## AlNiP (P63/mmc), on the lattice of MgNiP
SCAN results
net moment: 0.00 μB/atom

## Co6MnSi4V (C2/m), with the lattice vectors of MnVCo6Ga4
optB86b-vdW results
net moment: 0.81 μB/atom

## Na4Ni5Pd (Cm)
r²SCAN results
net moment: 0.36 μB/atom

## Co2NiSc3 (P4/mmm)
LDA results
net moment: 0.05 μB/atom

## Hf3Co4Zn (R-3m)
r2SCAN+rVV10 results
net moment: 0.27 μB/atom

## Mn2CoGa (P4mm)
PBEsol+SOC results
net moment: 1.71 μB/atom
measured: Mn2CoGa (F-43m): saturation moment per atom = 0.495 μB (polycrystal, 5 K, SQUID)

## MnPd3 (Pm-3m), with the lattice vectors of MnNi3
LDA results
net moment: 0.93 μB/atom

## AlCrNiTi (F-43m)
r²SCAN results
net moment: 1.25 μB/atom

## F6NiW (R-3)
BEEF-vdW results
net moment: 0.00 μB/atom

## AlCuMoNi (F-43m)
GGA-PBEsol results
net moment: 0.19 μB/atom

## CaMo2O4 (I4_1/amd), uniaxially strained by +2.4% along [100]
r2SCANh results
net moment: 0.00 μB/atom

## ω-Fe (P6/mmm)
GGA-PBEsol results
remark: doubtful
net moment: 0.50 μB/atom
measured: Fe (Im-3m): saturation moment per atom = 2.22 μB (from saturation magnetisation)

## Ni2PdPt (P4/mmm), with the lattice vectors of FePtNi2
GGA-PBEsol results
net moment: 0.47 μB/atom

## As6C6Mn2Ru (P-31m)
LDA results
net moment: 0.67 μB/atom

## MnCr2Se4 (P-1), -2% biaxial strain in the (001) plane
LDA results
net moment: 0.00 μB/atom

## Ba3CoN2O (P4/mmm)
PBEsol+SOC results
net moment: 0.22 μB/atom

## CCo6In2N (Fm-3m)
HSE12s results
net moment: 0.88 μB/atom

## L12 Ni3Pt, +2% (110) biaxial strain
r²SCAN results
net moment: 0.72 μB/atom
measured: unstrained Ni3Pt (Cu3Au type, Pm-3m): saturation moment per atom = 0.415 μB (0 K, ordered state)

## CaI6MgV (P312)
r2SCAN+D3(BJ)-ATM results
net moment: 0.33 μB/atom

## Al3FeIr2 (P4/mmm)
GGA-PBEsol results
net moment: 0.01 μB/atom

## AlMnNb (P6_3/mmc), with the lattice vectors of TiNbAl
PBEsol+SOC results
net moment: 0.82 μB/atom

## MnS2 (manganese disulfide) (R-3m)
vdW-DF-cx results
net moment: 0.90 μB/atom

## full-Heusler Ru2SiV
GGA-PBEsol results
remark: not the ground state
net moment: 0.21 μB/atom

## Ga2GeNi9 (P-3m1)
LDA results
net moment: 0.00 μB/atom

## Co2Fe3Pd (P2/m)
SCAN+rVV10 results
net moment: 2.15 μB/atom

## CrTaAs2 (P-3m1)
GGA-PBEsol results
net moment: 0.00 μB/atom

## AlCoMn2 (F-43m), shear strain of +4.5% between the [110] and [001] directions
TASK results
remark: doubtful: the run may have ended in a false, metastable or unconverged electronic or spin state
net moment: 2.04 μB/atom
measured: unstrained AlCoMn2 (F-43m): saturation moment per atom = 0.5 μB (polycrystal, 5 K, SQUID magnetometry)

## BiS2Ti (P-6m2), with the lattice vectors of TiBiSe2
LDA (VWN) results
net moment: 0.15 μB/atom

## Gd4P3Sb (Cmmm)
rVV10+U results
net moment: 3.50 μB/atom

## CoFe2 (I4/mmm)
r2SCAN+rVV10 results
net moment: 2.47 μB/atom

## Co2FeGa (Fm-3m), +2.4% (001) biaxial strain, out-of-plane dimension fixed
LDA results
net moment: 1.28 μB/atom
measured: unstrained Co2FeGa (Fm-3m): saturation moment per atom = 1.292 μB

## Mn3Si (trimanganese silicide) (P4/mmm)
GGA-PBEsol results
net moment: 0.00 μB/atom